First-principles data

We ran GGA-PBEsol on cubic Ta3NbFe4Co4Ga4 (space group P-43m, cubic) (-1.5% biaxial strain in the (111) plane) and found that its a is 5.826 Å, its theoretical density is 11.54 g/cm³, its average nearest-neighbor distance is 2.505 Å, its shortest Ga–X distance (X in the first shell) is 2.501 Å, its largest Ga–ligand distance in the first coordination shell is 2.580 Å and its strain perpendicular to the (111) plane is 1.224 %.
When rhombohedral Ga7P2Bi2Sb3 (space group R3m, rhombohedral) is calculated with r²SCAN, the a is 4.247 Å, the c lattice constant is 72.97 Å, the theoretical density is 5.827 g/cm³, the average nearest-neighbor distance is 2.543 Å, the shortest Sb–X distance (X in the first shell) is 2.618 Å and the largest Sb–ligand distance in the first coordination shell is 2.667 Å.
When TaNb4N5 (space group R-3m) (at 4.5 GPa) is calculated with r²SCAN, the a is 3.106 Å, the c lattice constant is 38.01 Å, the theoretical density is 9.765 g/cm³, the average nearest-neighbor distance is 2.186 Å, the shortest Ta–X distance (X in the first shell) is 2.166 Å and the largest Ta–ligand distance in the first coordination shell is 2.166 Å.
We ran r²SCAN on cubic V6GeGa (space group Pm-3, cubic) (at 6 GPa) and found that its a is 4.704 Å, its theoretical density is 7.149 g/cm³, its average nearest-neighbor distance is 2.411 Å and its ⟨d⟩ from the Ga site to its 12 NNs is 2.633 Å.
We ran HSE06+D3 on triclinic C2H8ClN5O (space group P-1, triclinic) (remark: doubtful: two programs disagree under rVV10) and found that its a is 6.214 Å.
We ran r²SCAN+D3(BJ) on monoclinic ZrTiTe4 (space group P2/m, monoclinic) (-1.2% biaxial strain in the (100) plane) and found that its a is 6.644 Å, its cell parameter along the b axis is 3.840 Å, its c lattice constant is 6.657 Å, its theoretical density is 6.349 g/cm³, its average nearest-neighbor distance is 2.798 Å and its shortest Zr–X distance (X in the first shell) is 2.861 Å. As measured, ZrTiTe4 (P2/m) has c = 6.55 Å (X-ray diffraction, on the paper's own axes).
When monoclinic La3Ni4Ga2 (space group C2/m, monoclinic) is calculated with r²SCAN, the a is 10.25 Å, the cell parameter along the b axis is 4.218 Å, the c lattice constant is 8.212 Å, the theoretical density is 7.480 g/cm³, the average nearest-neighbor distance is 2.595 Å and the β angle of the conventional unit cell is 98.54 °.
When tetragonal YbLa2O4I (space group P4/mmm, tetragonal) (+3% biaxial strain in the (001) plane) is calculated with HSE, the a is 4.129 Å, the c lattice constant is 9.525 Å, the theoretical density is 6.564 g/cm³, the average nearest-neighbor distance is 2.500 Å, the shortest I–X distance (X in the first shell) is 3.814 Å and the largest I–ligand distance in the first coordination shell is 4.129 Å.
When orthorhombic ScHfNO2 (space group Imma, orthorhombic) (at 2.5 GPa) is calculated with r²SCAN, the a is 5.584 Å, the cell parameter along the b axis is 8.013 Å, the c lattice constant is 5.354 Å, the theoretical density is 7.470 g/cm³, the average nearest-neighbor distance is 2.039 Å and the ⟨d⟩ from the Sc site to its 5 NNs is 2.201 Å.
We ran r²SCAN on GeSb2Te4 (space group R-3m) (+3% biaxial strain in the (0001) plane) and found that its a is 4.423 Å, its c lattice constant is 37.69 Å, its theoretical density is 6.449 g/cm³, its average nearest-neighbor distance is 3.033 Å, its shortest Sb–X distance (X in the first shell) is 3.066 Å and its largest Sb–ligand distance in the first coordination shell is 3.153 Å. Measurements on unstrained GeSb2Te4 (stable, layered, R-3m) find a = 4.24, c = 41.125 Å and a density of 6.467 g/cm³ (calculated from lattice parameters).
We ran r²SCAN on Pd8Sn3 (space group C2/m) (+4.5% uniaxial strain along [100]) and found that its a is 9.001 Å, its cell parameter along the b axis is 3.927 Å, its c lattice constant is 10.64 Å, its theoretical density is 11.15 g/cm³, its average nearest-neighbor distance is 2.749 Å and its shortest Pd–X distance (X in the first shell) is 2.722 Å.
When hexagonal Zr2Nb3Fe (space group P63/mmc, hexagonal) is calculated with GGA-PBE, the a is 5.631 Å and the c lattice constant is 8.239 Å.
We ran GGA-PBEsol on Fe3Al2Si (space group P-3m1) and found that its a is 3.955 Å, its c lattice constant is 4.858 Å, its theoretical density is 6.297 g/cm³ and its average nearest-neighbor distance is 2.407 Å.
We ran PBE+U on Sr3MgV2O9 (space group P-3m1) and found that its a is 5.536 Å and its c lattice constant is 6.808 Å.
When cubic PtAg3 (space group Pm-3m, cubic) is calculated with r²SCAN, the a is 4.055 Å, the theoretical density is 12.91 g/cm³, the average nearest-neighbor distance is 2.868 Å, the shortest Pt–X distance (X in the first shell) is 2.868 Å and the largest Pt–ligand distance in the first coordination shell is 2.868 Å.
We ran HSE on wurtzite ZnTe (space group P63mc) (-3% biaxial strain in the (11-20) plane) and found that its a is 4.265 Å, its c lattice constant is 6.915 Å, its theoretical density is 5.726 g/cm³, its average nearest-neighbor distance is 2.618 Å, its shortest Te–X distance (X in the first shell) is 2.618 Å and its largest Te–ligand distance in the first coordination shell is 2.645 Å. Measurements on unstrained ZnTe (F-43m) find a density of 5.54 g/cm³ (286 K). Measurements on unstrained ZnTe (wurtzite, P63mc) find a = 4.31, c = 7.09 Å (298 K).
When monoclinic Co2NiCu5 (space group C2/m, monoclinic) is calculated with GGA-PBEsol, the a is 5.297 Å, the cell parameter along the b axis is 8.229 Å, the c lattice constant is 4.807 Å, the theoretical density is 9.305 g/cm³, the average nearest-neighbor distance is 2.404 Å and the β angle of the conventional unit cell is 122.7 °.
When NiPt (space group Pmma) (at 9 GPa) is calculated with GGA-PBEsol, the a is 4.257 Å, the cell parameter along the b axis is 2.652 Å, the c lattice constant is 4.402 Å, the theoretical density is 16.96 g/cm³ and the average nearest-neighbor distance is 2.537 Å.
When orthorhombic La2LuNiAl3Ge2 (space group Amm2, orthorhombic) is calculated with r²SCAN, the a is 4.183 Å, the cell parameter along the b axis is 12.94 Å, the c lattice constant is 6.978 Å, the theoretical density is 6.489 g/cm³, the average nearest-neighbor distance is 2.723 Å and the shortest Ni–X distance (X in the first shell) is 2.606 Å.
We ran r²SCAN on Ga2AlP3 (space group Cm) (at 3 GPa) and found that its a is 14.18 Å, its cell parameter along the b axis is 3.808 Å, its c lattice constant is 9.105 Å, its theoretical density is 3.644 g/cm³, its average nearest-neighbor distance is 2.336 Å and its shortest P–X distance (X in the first shell) is 2.333 Å.
We ran r²SCAN on Ti5Ni3 (space group P4/mmm) (+1.2% biaxial strain in the (001) plane) and found that its a is 3.011 Å, its c lattice constant is 12.64 Å, its theoretical density is 6.018 g/cm³, its average nearest-neighbor distance is 2.603 Å, its shortest Ti–X distance (X in the first shell) is 2.555 Å and its largest Ti–ligand distance in the first coordination shell is 3.316 Å.
We ran r²SCAN on tetragonal Ti2Nb2MoNi (space group P4mm, tetragonal) (-1.5% biaxial strain in the (110) plane) and found that its a is 3.157 Å, its c lattice constant is 9.436 Å, its theoretical density is 7.706 g/cm³, its average nearest-neighbor distance is 2.656 Å, its shortest Nb–X distance (X in the first shell) is 2.637 Å and its largest Nb–ligand distance in the first coordination shell is 3.306 Å.
When PbSiGe2 (space group Amm2) (-1.6% uniaxial strain along [100]) is calculated with r²SCAN, the a is 4.078 Å, the cell parameter along the b axis is 8.418 Å, the c lattice constant is 12.05 Å, the theoretical density is 6.109 g/cm³, the average nearest-neighbor distance is 2.487 Å and the shortest Si–X distance (X in the first shell) is 2.400 Å.
When tetragonal MoPt5Cu4 (space group P4/mmm, tetragonal) (-2% biaxial strain in the (001) plane) is calculated with r²SCAN, the a is 2.710 Å, the c lattice constant is 18.63 Å, the theoretical density is 16.09 g/cm³, the average nearest-neighbor distance is 2.656 Å, the shortest Mo–X distance (X in the first shell) is 2.710 Å and the largest Mo–ligand distance in the first coordination shell is 2.739 Å.
When CrB2 (space group R-3m) is calculated with r²SCAN, the a is 2.907 Å, the c lattice constant is 19.11 Å, the theoretical density is 5.245 g/cm³ and the average nearest-neighbor distance is 1.853 Å. Measurements on CrB2 (P6/mmm) find a density of 5.2 g/cm³.
When tetragonal Sr2Ca2Bi2Se (space group I4/mmm, tetragonal) (at 1 GPa) is calculated with HSE, the a is 5.316 Å, the c lattice constant is 17.34 Å, the theoretical density is 5.099 g/cm³ and the average nearest-neighbor distance is 2.970 Å.
When triclinic SrAg2SnS3Se (space group P1, triclinic) is calculated with HSE, the a is 6.375 Å, the cell parameter along the b axis is 6.416 Å, the c lattice constant is 6.405 Å, the theoretical density is 4.926 g/cm³, the average nearest-neighbor distance is 2.526 Å and the shortest Sr–X distance (X in the first shell) is 3.161 Å.
When rhombohedral Ta2W4Mo (space group R-3m, rhombohedral) (-2.4% uniaxial strain along [0001]) is calculated with r²SCAN, the a is 4.548 Å, the c lattice constant is 19.09 Å, the theoretical density is 17.38 g/cm³, the average nearest-neighbor distance is 2.698 Å, the shortest Mo–X distance (X in the first shell) is 2.698 Å and the largest Mo–ligand distance in the first coordination shell is 2.776 Å.
When TiCoGe (space group P-62m) (+1.6% uniaxial strain along [0001]) is calculated with GGA-PBEsol, the a is 6.054 Å, the c lattice constant is 3.780 Å, the theoretical density is 7.451 g/cm³, the average nearest-neighbor distance is 2.438 Å, the shortest Co–X distance (X in the first shell) is 2.350 Å and the largest Co–ligand distance in the first coordination shell is 2.969 Å. When unstrained TiCoGe (Fe2P type, P-62m) is measured, a = 6.222, c = 3.728 Å.
We ran HSE06+D3 on rhombohedral C4Cl6 (space group R-3m, rhombohedral) (at 4.5 GPa) and found that its a is 8.748 Å, its c lattice constant is 8.234 Å, its theoretical density is 2.380 g/cm³, its average nearest-neighbor distance is 1.583 Å and its mean first-shell distance at the Cl site is 1.753 Å.
When monoclinic Mn2Pd3Ni (space group C2/m, monoclinic) (-1.6% uniaxial strain along [010]) is calculated with r²SCAN, the a is 8.303 Å, the cell parameter along the b axis is 3.932 Å, the c lattice constant is 5.364 Å, the theoretical density is 9.517 g/cm³, the average nearest-neighbor distance is 2.646 Å and the shortest Mn–X distance (X in the first shell) is 2.641 Å.
When rhombohedral Ir2Co5 (space group R-3m, rhombohedral) (+0.75% biaxial strain in the (0001) plane) is calculated with GGA-PBEsol, the a is 2.606 Å, the c lattice constant is 42.49 Å, the theoretical density is 13.54 g/cm³, the average nearest-neighbor distance is 2.473 Å, the shortest Co–X distance (X in the first shell) is 2.415 Å and the largest Co–ligand distance in the first coordination shell is 2.606 Å.